r²SCAN run on AlCu2Co2 (I4/mmm, tetragonal) (remark: doubtful: it relaxed to a cell whose proportions differ from the given one's by over 8%) finished: density of states N(E) averaged over approximately E_F ± 0.2 eV = 0.316 states/eV per atom, near-E_F spin polarization = 0.05 %, Hill shear modulus = 56.96 GPa, Hill Young's modulus E_H = 152.7 GPa, C11 = 231.5 GPa, C12 = 107.8 GPa
r²SCAN+D3(BJ) run on Cu5Pd4 (I4/mmm, tetragonal) finished: density of states N(E) averaged over approximately E_F ± 0.2 eV = 0.478 states/eV per atom
GGA-PBEsol run on NiRh2(10-10) (P-3m1, trigonal), slab thickness = 9.1 Å finished: density of states N(E) averaged over approximately E_F ± 0.2 eV = 1.673 states/eV per atom, near-E_F spin polarization = -18.50 %, max. atomic spin moment m_s = 0.716 μB
HSE run on Ca4Zn3Sn (R-3m), (10-10) surface, 6.0 Å film finished: density of states N(E) averaged over approximately E_F ± 0.2 eV = 0.390 states/eV per atom
HSE run on Ga2CaSr2Ge2 (Immm, orthorhombic) finished: density of states N(E) averaged over approximately E_F ± 0.2 eV = 0.230 states/eV per atom
r²SCAN run on Al5CuNi3Ir(110) (P4mm, tetragonal), slab thickness = 8.2 Å finished: density of states N(E) averaged over approximately E_F ± 0.2 eV = 0.445 states/eV per atom
rev-vdW-DF2 run on TaZrHfSe6 (R3, rhombohedral) finished: density of states N(E) averaged over approximately E_F ± 0.2 eV = 0.400 states/eV per atom
HISS run on SrCo2Sb2 (I4/mmm), (101) surface, 4.0 Å film finished: density of states N(E) averaged over approximately E_F ± 0.2 eV = 0.227 states/eV per atom, near-E_F spin polarization = -0.70 %, max. atomic spin moment m_s = 1.950 μB
GGA-PBEsol run on Ni2SmGe2(100) (I4/mmm, tetragonal), slab thickness = 8.1 Å finished: density of states N(E) averaged over approximately E_F ± 0.2 eV = 2.246 states/eV per atom, near-E_F spin polarization = 76.57 %
r²SCAN+SOC run on AlGaIrCa(11-20) (R3m, rhombohedral), slab thickness = 17.1 Å finished: density of states N(E) averaged over approximately E_F ± 0.2 eV = 0.495 states/eV per atom
GGA-PBEsol run on CrTa3(110) (P4/mmm, tetragonal), slab thickness = 6.7 Å finished: density of states N(E) averaged over approximately E_F ± 0.2 eV = 1.325 states/eV per atom
r²SCAN run on Heusler NbCo2Al (Fm-3m) finished: density of states N(E) averaged over approximately E_F ± 0.2 eV = 0.208 states/eV per atom, average band velocity magnitude at E_F = 4.518 10⁵ m/s, near-E_F spin polarization = 99.98 %, max. atomic spin moment m_s = 1.166 μB; vs measured: ordered moment = 0.67 μB (for Co)
HSE run on Nb2W (I4/mmm), (001) surface, 9.7 Å film finished: density of states N(E) averaged over approximately E_F ± 0.2 eV = 0.819 states/eV per atom
GGA-PBEsol run on Zr4IrPt (P4/mcc), (101) surface, 8.4 Å film finished: density of states N(E) averaged over approximately E_F ± 0.2 eV = 1.182 states/eV per atom
HISS run on Pd3V (P63/mmc, hexagonal) (remark: doubtful: the cells may be in different spin or electronic states, so their differences needn't come from the stated change) finished: density of states N(E) averaged over approximately E_F ± 0.2 eV = 0.437 states/eV per atom, near-E_F spin polarization = 40.16 %, max. atomic spin moment m_s = 2.362 μB
r²SCAN run on Sc2PBi (P63/mmc, hexagonal) finished: density of states N(E) averaged over approximately E_F ± 0.2 eV = 0.428 states/eV per atom
HSE run on In2ZnPdPt2Hf3, (010) slab, film thickness ca. 13 Å, Miller–Bravais indices {10-10} in the underlying hexagonal lattice finished: density of states N(E) averaged over approximately E_F ± 0.2 eV = 0.450 states/eV per atom
r²SCAN run on MgLa3Al (Cmcm), (001) surface, 5.4 Å film finished: density of states N(E) averaged over approximately E_F ± 0.2 eV = 1.007 states/eV per atom
GGA-PBEsol run on Pd3Mo(11-20) (R-3m, rhombohedral), slab thickness = 11.0 Å finished: density of states N(E) averaged over approximately E_F ± 0.2 eV = 1.000 states/eV per atom
GGA-PBEsol run on Pt7Rh2(10-10) (P-31m, trigonal), slab thickness = 8.2 Å finished: density of states N(E) averaged over approximately E_F ± 0.2 eV = 1.946 states/eV per atom
mBEEF run on BaZn2AsSb (P4/nmm), (100) surface, 9.7 Å film (remark: doubtful) finished: density of states N(E) averaged over approximately E_F ± 0.2 eV = 0.303 states/eV per atom
HSE03 run on ZrTaSi (I4/mmm), (001) surface, 7.3 Å film (remark: doubtful) finished: density of states N(E) averaged over approximately E_F ± 0.2 eV = 0.486 states/eV per atom
HSE run on AlCu5AgPt (R3m, rhombohedral) finished: density of states N(E) averaged over approximately E_F ± 0.2 eV = 0.272 states/eV per atom
EV93 run on AgCaSr(100) (I4mm, tetragonal), slab thickness = 7.6 Å (remark: doubtful: the cells may differ in a second way, such as a distortion that only some of them made, so their differences needn't come from the stated change) finished: density of states N(E) averaged over approximately E_F ± 0.2 eV = 0.839 states/eV per atom
r²SCAN run on Zn2Ca2Sr(100) (Cmmm, orthorhombic), slab thickness = 6.6 Å (remark: doubtful) finished: density of states N(E) averaged over approximately E_F ± 0.2 eV = 0.840 states/eV per atom
vdW-DF-cx run on AlMo2Ti(110) (F-43m, cubic), slab thickness = 11.0 Å finished: density of states N(E) averaged over approximately E_F ± 0.2 eV = 0.743 states/eV per atom
GGA-PBEsol run on MoNiB2 (P21/m), (010) surface, 6.0 Å film finished: density of states N(E) averaged over approximately E_F ± 0.2 eV = 0.492 states/eV per atom
LDA run on InAgNi2(10-10) (P-3m1, trigonal), slab thickness = 10.2 Å finished: density of states N(E) averaged over approximately E_F ± 0.2 eV = 0.705 states/eV per atom
mBEEF run on Sn3Pt2(10-11) (R-3c, rhombohedral), slab thickness = 11.1 Å (remark: doubtful) finished: density of states N(E) averaged over approximately E_F ± 0.2 eV = 0.519 states/eV per atom
r²SCAN run on Ni2CoFe2Mn(110) (P4/mmm, tetragonal), slab thickness = 6.9 Å (remark: doubtful) finished: density of states N(E) averaged over approximately E_F ± 0.2 eV = 0.839 states/eV per atom
GGA-PBEsol run on GaCr2C(11-20) (R3m, rhombohedral), slab thickness = 8.5 Å finished: density of states N(E) averaged over approximately E_F ± 0.2 eV = 0.703 states/eV per atom, near-E_F spin polarization = 23.65 %
r²SCAN run on Y4Ir2Pd (R-3m), (0001) surface, 15.6 Å film finished: density of states N(E) averaged over approximately E_F ± 0.2 eV = 0.567 states/eV per atom